Computed values

InSbTe3 in R3m, #160 | PBE+D3(BJ) | lattice parameter along the a axis: 4.277 Å | c: 29.16 Å | mass density: 6.680 g/cm^3 | average nearest-neighbour interatomic distance: 2.985 Å | mean interlayer d-spacing: 9.721 Å
Sc3InGa2N6 in Cm, #8, neutral Ga monovacancy (site 2 of 2), 24-atom cell, from the pure elements | r2SCAN+rVV10 | energy of formation: 6.55 eV
Ag5AuInSn in I212121, #24 | DFT-LDA (remark: doubtful: it includes the strain energy of another functional's geometry) | ΔE_mix vs. P4/mmm Ag6InSn and P4/mmm Au6InSn: -16.30 meV atom⁻¹
LaEuVPO8 in I-4m2, #119 | GGA-PBEsol | volume per atom: 13.8 Å³ per atom
VPt3 in Pm-3m, Fe substituting for V, 1 in 8 | GGA-PBE | lattice parameter along the a axis: 3.917 Å | mean distance between the dopant and its 12 nearest neighbours: 2.781 Å | volume change per atom: -0.142 %
Ga2Al3 in C2/m, #12 | GGA-PBE | ΔEf: 0.03 eV per atom
CoFe in Pm-3m, #221, (110) facet, 5.9 Å film | r²SCAN | electronic density of states near the Fermi level (within about 0.2 eV): 0.572 states/eV per atom | spin polarisation near the Fermi level: -52.07 % | maximum local spin moment: 3.074 μB
zinc blende SiGe, (110) facet, 3.9 Å film, hydrogen-capped | WC | calculated smallest direct gap: 2.131 eV
fcc Ti, (110) facet, 14.3 Å film | WC | specific surface energy: 2.22 J/m^2 [experimental value: Ti (phase not stated): mean surface energy 1.69 J/m² (at the melting point)]
ThAgPO in P4/nmm, #129, (100) facet, 7.9 Å film | GGA-PBEsol | specific surface energy: 1.50 J/m^2
hexagonal TiB2, substitutional Mo impurity at the Ti site, 1 in 8 | GGA-PBEsol | energy of substitution: 1.88 eV
CaMg2Bi2 in P-3m1, #164 | PW91 | volume per atom: 30.9 Å³ per atom [experimental value: volume 29.76 Å³/atom (diffraction)]
In6PAs4Sb in R3, Si substituting for As (site 2 of 2), 1 in 8 | DFT-LDA | calculated electronic gap between occupied and empty levels: 0.000 eV
Au5Sn in R32 | DFT-LDA (remark: doubtful) | electronic density of states near the Fermi level (within about 0.4 eV): 0.266 states/eV per atom
Bi4AsTe4Br in C2/m, #12 | r2SCAN+rVV10 | volume per atom: 33.4 Å³ per atom
tetragonal SrTiO3 in I4/mcm, (100) surface, 8.3 Å film | PBE+U | calculated smallest direct gap: 2.748 eV [experimental value: bulk SrTiO3 (perovskite, I4/mcm): band gap 3.26 eV (single crystal, 3 K, optical absorption)]
MgZn3F8 in Immm, #71 | GGA-PBEsol | static relative permittivity: 7.4
V2RuIrO8 in P2/m, #10 | PET-OMat-S (machine-learned potential) (remark: doubtful: it relaxed to a cell whose proportions differ from the given one's by over 8%) | volume per atom: 10.6 Å³ per atom
w-BN in P63mc, (11-20) surface, 10.2 Å film | GGA-PBEsol | calculated smallest direct gap: 4.213 eV [experimental value: BN (hexagonal layered, P63/mmc): smallest direct gap 6.36 eV (film, 300 K, photocurrent excitation spectroscopy)]
InN, slab cut parallel to the (110) plane, about 8 Å thick, with Al for the outermost In | GGA-PBEsol | average nearest-neighbour interatomic distance: 2.111 Å | vertical distance between the top and bottom atoms: 6.314 Å | nearest-neighbour distance from a substitution site to the rest of the slab: 1.967 Å
W3O8 in Cmmm, #65 | r²SCAN | electronic density of states near the Fermi level (within about 0.4 eV): 0.321 states/eV per atom
Li2Sr2CTe in Pmn21, #31, (100) facet, 6.2 Å film | GGA-PBEsol | valence band maximum below the vacuum level: 2.96 eV
HfCoSi in F-43m, #216, (110) facet, 4.1 Å film | GGA-PBE | electronic density of states near the Fermi level (within about 0.2 eV): 0.917 states/eV per atom | maximum local spin moment: 0.000 μB
HfTa2C3 in Cmcm | GGA-PBEsol | ΔEf: -0.79 eV per atom